First-principles data

Calculations on ordered Ge$_{0.5}$Si$_{0.5}$O$_2$ (I4$_1$md, no. 109) with PBE0@PBE yield a calculated lowest direct band-gap energy E$_{dir}$ of 5.761 eV. With LDA, we obtain for the MgSnSSe (11$\bar{2}$0) surface (R3m, no. 160) (film thickness 5.9 Å) a calculated lowest direct band-gap energy E$_{dir}$ of 1.855 eV. In experiments on bulk Si (Fd-3m), the smallest direct gap is 3.4 eV (300 K). With PBE, we obtain for the diamond cubic Si (111) surface (Fd$\bar{3}$m, no. 227) (12.6 Å layer with hydrogen surface passivation) a calculated lowest direct band-gap energy E$_{dir}$ of 1.721 eV. With rSCAN, we obtain for a 2D sheet of AuBr (P4$_2$/ncm, no. 138) (5-layer) a calculated lowest direct band-gap energy E$_{dir}$ of 1.853 eV. When bulk SnO2 (P42/mnm) is measured, the band gap is 3.6 eV (bulk). With HSE06, we obtain for the (0001) surface of SnO2 (P3121) (6.3 Å film) a calculated lowest direct band-gap energy E$_{dir}$ of 2.935 eV. In experiments on SnSe (Pnma), the smallest direct gap is 1.07 eV (orthorhombic (GeS-type, Pnma), single crystal, 20 K, photoreflectance). Calculations on orthorhombic SnSe (Pnma, no. 62) with LDA (VWN) yield a calculated lowest direct band-gap energy E$_{dir}$ of 0.688 eV. Calculations on the Zn$_2$GeS$_4$ (101) surface (I$\bar{4}$2m, no. 121) (film thickness 9.3 Å) with LDA yield a calculated lowest direct band-gap energy E$_{dir}$ of 2.490 eV. Experimentally, bulk ZnS (4H, P63mc) has a band gap of 3.85 eV. With LDA, we obtain for the 4H-ZnS (11$\bar{2}$0) surface (film thickness 3.8 Å) a calculated lowest direct band-gap energy E$_{dir}$ of 3.081 eV. Measurements on bulk LiGaO2 (Pna21) find a band gap of 5.6 eV (powder, optical band gap). Calculations on the LiGaO$_2$ (001) surface (P4$_1$2$_1$2, no. 92) (film thickness 8.0 Å) with HSE06@PBE yield a calculated lowest direct band-gap energy E$_{dir}$ of 4.365 eV. With PBE0@PBE, we obtain for AlCl3 (C2/m) a calculated lowest direct band-gap energy E$_{dir}$ of 7.447 eV. Experiment gives bulk BaSnS2 (monoclinic, P21/c) a band gap of 2.4 eV. Calculations on the BaSnS$_2$ (010) surface (P2$_1$/c, no. 14) (film thickness 6.0 Å) with PBE yield a calculated lowest direct band-gap energy E$_{dir}$ of 2.007 eV. With GLLB-SC, we obtain for ordered Ge$_{0.25}$Si$_{0.75}$ (R3m, no. 160) a calculated lowest direct band-gap energy E$_{dir}$ of 1.667 eV. Calculations on the Y$_3$C$_2$Br (11$\bar{2}$0) surface (P$\bar{3}$m1, no. 164) (film thickness 7.2 Å) with HSE06 yield a calculated lowest direct band-gap energy E$_{dir}$ of 1.020 eV. In experiments on bulk GeS (Pnma), the smallest direct gap is 1.6 eV (single crystal, room-temperature absorption). With PBE0@PBE, we obtain for a 2D sheet of α-GeS (4-layer) a calculated lowest direct band-gap energy E$_{dir}$ of 2.590 eV. Measurements on GaSe (P63mc) find a band gap of 2.3 eV (film, 3 layers, 77 K, scanning tunnelling spectroscopy). Calculations on a 2D sheet of 4H-GaSe (3-layer) with HSE06@PBE yield a calculated lowest direct band-gap energy E$_{dir}$ of 1.995 eV. Calculations on a 2D sheet of Ge$_2$NCl (Pmn2$_1$, no. 31) (2-layer) with HSE06@PBE yield a calculated lowest direct band-gap energy E$_{dir}$ of 1.625 eV.